Computed values

KNbSe₃ [R3m] / PBE (remark: doubtful: the cell is unstable against strain in DFT) / elastic modulus C11 60.84 GPa / elastic modulus C12 32.48 GPa / elastic modulus C13 21.41 GPa / elastic modulus C33 50.81 GPa / elastic modulus C44 -7.03 GPa
Ga₅AlP₃As₃ [Pmm2], under uniaxial strain of +2% in the [001] direction, other dimensions fixed / PBEsol / hole effective mass (harmonic mean over directions) 0.158 m_0 / strain energy 2.940 meV atom⁻¹ / σ (uniaxial, tension positive) 2.360 GPa
A-type Gd₂O₃ / PBEsol (remark: doubtful) / average electron effective mass 3.14 m_0
rutile FeF₂ / PBE (remark: not the ground state; doubtful: the gap is so narrow that the bands may be inverted) / average electron effective mass 5.41 m_0
PtNi₃GeSi₃ [Pm], (001) biaxial strain, ε = +2% / PBEsol / longest Ni–neighbour distance in the first coordination sphere 2.835 Å / lattice strain Δd/d0 of the (001) planes -2.000 %
GaYBi2 [P3m1] / SCAN / calculated E_gap 0.0 eV
Sn₂S₃Se, sheet / HSEsol (remark: doubtful) / E_vac − E_VBM 6.8 eV
Al₄N₃P [P3m1] / PET-OMat-S (machine-learned potential) (remark: without LO-TO splitting) / highest phonon wavenumber at q = 0 (without LO–TO splitting) 740 cm^-1
TaW₂Ti [Pmmm] / PBEsol (remark: without LO-TO splitting) / highest phonon wavenumber at q = 0 (without LO–TO splitting) 285 cm^-1
K₂TaNbO₆ [P4/mmm], +4.5% [100] uniaxial strain / PET-OMat-S (machine-learned potential) / strain energy 25.68 meV atom⁻¹ / σ (uniaxial, tension positive) 13.01 GPa
clinopyroxene CaMgSi₂O₆, (001) biaxial strain, ε = +2% / PBE+D3(BJ) / average electron effective mass 0.44 m_0
Ga₃P₂N, sheet / LDA / hole effective mass (harmonic mean over directions) 0.613 m_0
MnCoB₂ [Pmn2₁] / CHGNet 0.3.0 (machine-learned potential) / average volume per atom 8 A^3/atom
Fe₃Mn₅Pt₈ [Amm2] / r²SCAN (remark: not the ground state) / magnetization M 2.0 μB/atom
W₂MoO₉ [Cmmm], +1.5% [100]/[010] shear strain / PBE (remark: doubtful) / hole effective mass (harmonic mean over directions) 1.759 m_0
In₄SbAs₃ [P3m1], (0001) biaxial strain, ε = +0.8% / GFN1-xTB (tight binding) / strain energy 0.977 meV atom⁻¹ / mean in-plane normal stress in the tension-positive convention 0.652 GPa
HgTe [F-43m], +0.8% [001] uniaxial strain / Stillinger-Weber (force field) (remark: without LO-TO splitting) / highest phonon wavenumber at q = 0 (without LO–TO splitting) 171 cm^-1 [lab value: HgTe (zinc blende, F-43m): highest zone-centre phonon = 116 cm⁻¹ (film, 1.5 K, resonant Raman scattering)]
Pb₆Sn₂Se₃Te₅ [Amm2], (001) biaxial strain, ε = -1% / GFN1-xTB (tight binding) / strain energy 4.633 meV atom⁻¹ / mean in-plane normal stress in the tension-positive convention -2.686 GPa
AuGaH₄ [Cmmm] / r2SCAN+rVV10 / DOS within ~0.2 eV of EF 0.019 states/eV per atom
NbVC2 [R-3m], on the lattice of ZrVC2 / r²SCAN / DOS within ~0.2 eV of EF 0.457 states/eV per atom / average Fermi velocity 4.592 10⁵ m/s
PtMoSe₄ [P2/m] / r2SCAN+rVV10 / DOS within ~0.2 eV of EF 0.551 states/eV per atom
RuNbO₄ [Cmmm] / LDA / cell parameter a 6.444 Å / b-axis lattice constant 6.542 Å / unit cell dimension c 3.077 Å / mass per unit volume 6.604 g cm⁻³ / mean NN distance 1.981 Å / shortest Ru–X distance (X in the first shell) 1.976 Å
Cu₂O [Pn-3m], pressure: 3 GPa / PBEsol / cell parameter a 4.201 Å / mass per unit volume 6.408 g cm⁻³ / mean NN distance 1.819 Å / shortest Cu–X distance (X in the first shell) 1.819 Å / longest Cu–neighbour distance in the first coordination sphere 1.819 Å / volume change -2.164 % [lab value: Cu2O (Pn-3m) at ambient pressure: density = 6 g/cm³ (293 to 298 K); Cu2O (cuprite, Pn-3m) at ambient pressure: a = 4.27 Å (299 K)]
PbHgSe2 [Cm] / r2SCAN+rVV10 / average volume per atom 29 A^3/atom